[DFT-HSE06] HgGa2Se3 in Pmma, No. 51: calculated energy gap = 0.87 eV
[evGW0] LiTa3O8 in C2/c, No. 15: calculated energy gap = 5.60 eV
[DFT-HSE06] scheelite zirconium germanate: calculated energy gap = 5.83 eV
[DFT-HSE06] Ca3AlN3 in P21/c, No. 14: calculated energy gap = 3.64 eV
[r2SCAN+rVV10] HgCd2SeS2 in Cmc21, No. 36: calculated energy gap = 0.80 eV
[r2SCAN0] NaSrP3O9·3H2O in P-1, No. 2: calculated energy gap = 8.48 eV
[r2SCAN+U] gamma-copper(II) pyrovanadate: calculated energy gap = 2.02 eV [measured: Cu2V2O7 (C2/c): band gap 1.91 eV (optical absorption edge)]
[DFT-HSE06] Ca3Ga3N5 in P-1: calculated energy gap = 2.91 eV